Crystal & Space group & Case & experiment & Theory & Remark & Cell volume per atom [Å3/atom] \\
\hline
Pb3Be2S5 & R-3m & - & - & DFT (PBEsol) & - & 19 \\
MgNi2AuN & P4/mmm & - & - & SG4 & - & 12 \\
tetragonal silver indium selenide & - & - & volume = 27.00 Å³/atom (diffraction) & PET-MAD-S 1.6+D3(BJ) (machine-learned potential) & - & 27 \\
aluminum arsenide & P4_2/mnm & - & AlAs (F-43m): volume = 22.67 Å³/atom (diffraction) & DFT (PBEsol) & - & 24 \\
Sr2CN2Cl2 & C2/m & - & volume = 20.98 Å³/atom (diffraction) & r2SCAN meta-GGA & - & 21 \\
NaZrAsO5 & C2/c & - & - & AM05 & - & 14 \\
scandium niobate & I4_1/a & - & - & SevenNet-l3i5 (machine-learned potential) & - & 11 \\
MnP-type nickel monosilicide & Pnma & +3% biaxial strain in the (001) plane & unstrained NiSi (Pnma): volume = 12.10 Å³/atom (diffraction) & DFT (PBEsol) & - & 12 \\
Sb4Se4BrCl3 & P3m1 & -3.6% uniaxial strain along [1-100] & - & rVV10 & - & 29 \\
ordered Ba0.5Sr0.5Au2 & C2/m & - & - & HISS & - & 27 \\
LaYNb4Ru6 & I4/mmm & - & - & MACE-MPA-0 (machine-learned potential) & - & 18 \\
Cu3Ni & Pm-3m & - & - & DFT (PBEsol) & - & 11 \\
sodium tetrathiotantalate & P-43m & - & - & DFT (PBEsol) & - & 41 \\
ZrSe5 & Cmcm & - & - & rVV10 & - & 27 \\
rhombohedral lanthanum ferrite & - & -2.4% biaxial strain in the (0001) plane & unstrained LaFeO3 (Pnma): volume = 12.11 Å³/atom (diffraction) & BEEF-vdW & doubtful & 12 \\
Hf4PtPd & P4/mmm & - & - & SOGGA & - & 19 \\
Mg5Se2Te3 & I-4m2 & - & - & PET-OMAD-S (machine-learned potential) & - & 30 \\
α-beryllium oxide & - & -2% biaxial strain in the (10-10) plane & unstrained BeO (P63mc): volume = 6.90 Å³/atom (diffraction) & WC & - & 7 \\
ZrSi2CGe2 & Imm2 & -1.5% biaxial strain in the (100) plane & - & DFT (PBEsol) & - & 18 \\
SrYNO & P4/mmm & - & - & DFT-LDA & - & 15 \\
γ-Si3N4 & Fd-3m & +1% biaxial strain in the (111) plane & unstrained Si3N4 (P63/m): volume = 10.40 Å³/atom (295 K, diffraction) & sX-LDA & - & 8 \\
SrCaW2O8 & I-4 & - & - & r2SCAN meta-GGA & - & 14 \\
K2HgTe & Fm-3m & - & - & HSE06 hybrid DFT & - & 37 \\
Nb4W & P-1 & - & - & HSE12s & - & 17 \\